With PBE+D3, we obtain for Ga3AlAs2Sb2 (P3m1) a calculated Eg of 0.00 eV.
Calculations on Tl3AlGa2Se5Te (Cm, #8) with r²SCAN+D3(BJ) yield an average nearest-neighbor distance around Ga (CN = 4) of 2.530 Å and an average nearest-neighbor distance around Al (CN = 4) of 2.480 Å.
Calculations on the (001) surface of SnGe3 (C2/m) (21.5 Å film, hydrogen-capped) with DFT-PBE (remark: doubtful: it includes the strain energy of another functional's geometry) yield a surface energy γ relative to the bulk crystal and gas-phase H2 of 0.654 J/m².
Calculations on TiTaC2 (R-3m) with DFT-PBEsol yield a mean atomic volume of 10.4 Å3/atom.
Experimentally, bulk SiO2 (P42/mnm) has an optical gap of 8.75 eV (single crystal, 290 K, optical absorption threshold). With HSE06@PBE, we obtain for a (100)-oriented rutile-type silicon dioxide surface (6.3 Å thick film) a calculated Eg of 6.46 eV.
With DFT-PBE, we obtain for the neutral Ir vacancy (V_Ir) (8-fold site) in Mg2Ir4GaSb (R-3m, #166) (32-atom cell, chemical potentials of the pure elements) an energy of formation of -0.05 eV.
Calculations on a N substitutional on S (N_S) (6-fold site) in Rb2GeS3 (C2/m, #12) (x_N = 16.7%) with HSE06@PBE (remark: doubtful) yield a calculated largest gap near EF of 2.029 eV.
With PET-OMAD-S (machine-learned potential), we obtain for CuZnAl4 (I422, #97) a VRH shear modulus G of 35.61 GPa, a VRH Young's modulus of 94.39 GPa, a C11 of 143.8 GPa, a C12 of 57.39 GPa, a C13 of 65.39 GPa and a C33 of 146.6 GPa.
Experiment gives the (110) surface of NiAl (Pm-3m) a work function of 4.8 eV (single crystal, (110) face). Calculations on a (110)-oriented B2 nickel monoaluminide surface (10.2 Å thick film) with DFT-PBEsol yield a work function φ of 4.85 eV.
Calculations on an ultrathin sheet of HfSnSe4 (C2/m, #12) (1-layer) with HSE06@PBE yield a calculated Eg of 1.32 eV.
With HSE06@PBE, we obtain for the (11-20) surface of MgZn2Te3 (P3m1) (8.7 Å film) an ionisation energy of 5.89 eV.
Calculations on a sheet of HfZrS2Se2 (C2/m) (2 layers) with DFT (LDA) yield an ionisation energy of 5.86 eV.
Calculations on a (110)-oriented GeSi2 surface (C2/m, #12) (11.1-Å-thick slab passivated with hydrogen) with DFT-PBEsol yield a nucleus-to-nucleus film thickness excluding hydrogen atoms of 10.56 Å and a minimum pair distance r_min (H atoms omitted) of 2.339 Å.
In the lab, Si3N4 (amorphous) shows an electron affinity of 2 eV. Calculations on a (0001)-oriented β-trisilicon tetranitride surface (4.4 Å thick film) with PBE+D3(BJ) yield a CBM depth below vacuum of 4.60 eV.
With r²SCAN+D3(BJ), we obtain for Sb substituting for Sn in alpha-SnO (P4/nmm) (6.25% Sb) a unit-cell edge length a of 3.789 Å, a lattice parameter c of 4.681 Å, an average distance from the dopant site to its 4 nearest neighbors of 2.103 Å and a ΔV_atom/V_atom of -2.427 %.
Calculations on the (110) surface of Li4BaN2 (I41/amd) (6.8 Å film) with DFT-PBEsol yield a surface energy γ of 1.10 J/m².
With PBE+D3(BJ), we obtain for a sheet of Ga2TeSe (P3m1) (1 layer) an average nearest-neighbor distance ⟨dNN⟩ of 2.513 Å, a thickness between the outermost atoms of 4.899 Å and a unit-cell edge length a of 3.931 Å.
With SCAN, we obtain for a (001)-oriented B1 magnesium sulphide surface (7.8 Å thick film) a surface energy γ of 0.52 J/m².
Calculations on the neutral Al vacancy (V_Al) in 211 MAX phase Nb2CAl (32 atoms per supercell) with DFT (LDA) yield a near-Fermi-level density of states (DOS, window half-width ≈ 0.4 eV) of 0.469 states/eV per atom.
Calculations on the neutral Se vacancy (V_Se) in lead(II) selenide (PbSe) (I4/mmm, #139) ((001) biaxial strain ε = +1%, 32-atom cell, Se-rich limit) with DFT-PBEsol yield an energy of formation of 2.31 eV.
Calculations on a (100)-oriented CuMgS2 surface (C2/m, #12) (6.7 Å thick film) with RPBE yield a work function φ of 5.13 eV.
With r²SCAN+D4, we obtain for the neutral O vacancy (V_O) (next to 2 Ga, 1 In and 1 Zn) in indium gallium zinc oxide (InGaZnO4) (Imma, #74) (28-atom cell, chemical potentials of the pure elements) an energy of formation of 4.78 eV.
Calculations on the (110) facet of galena (lead sulphide) (14.6 Å thick film) with PET-OMAD-S (machine-learned potential) yield a surface energy γ of 0.50 J/m².
Calculations on an ultrathin sheet of 3R graphite (carbon) (3 ML) with rev-vdW-DF2 yield a lowest zone-center optical phonon frequency (negative if imaginary) of 21.29 1/cm.
With DFT-PBEsol, we obtain for Sn3SiGe2C2 (P3m1, #156) a mean atomic volume of 19.4 Å3/atom.
With DFT-PBE, we obtain for the (110) surface of B2 MgLa (Pm-3m) (8.4 Å film) an average nearest-neighbor distance ⟨dNN⟩ of 3.374 Å, a distance between the top and bottom atomic planes of the slab of 5.533 Å and a minimum distance between any two atoms of 3.345 Å.
With MACE-MPA-0+D3(BJ) (machine-learned potential), we obtain for the (010) surface of KLaC2O6 (Cm) (10.4 Å film) a surface energy γ of 0.56 J/m².
Calculations on a (11-20)-oriented TaMoCN surface (P3m1, #156) (7.3 Å thick film) with revPBE yield a work function φ of 3.70 eV.
With MACE-MPA-0 (machine-learned potential), we obtain for TaNb2Ge6 (C222) an E_f of -0.32 eV/atom.
In the lab, LiI (Fm-3m) shows an ionisation energy of 7.3 eV (photoemission threshold). Calculations on a (110)-oriented rock-salt lithium iodide surface (8.5 Å thick film) with PBEsol+D3(BJ) yield an ionisation energy of 5.72 eV.
Calculations on the (110) surface of HfZrO4 (I41/a) (3.6 Å film) with DFT-PBEsol yield a CBM depth below vacuum of 2.49 eV.
With DFT-PBEsol, we obtain for a (110)-oriented W2MoSi6 surface (Fmmm, #69) (7.8 Å thick film) an average nearest-neighbor distance ⟨dNN⟩ of 2.463 Å, a distance between the top and bottom atomic planes of the slab of 7.314 Å and a minimum distance between any two atoms of 2.355 Å.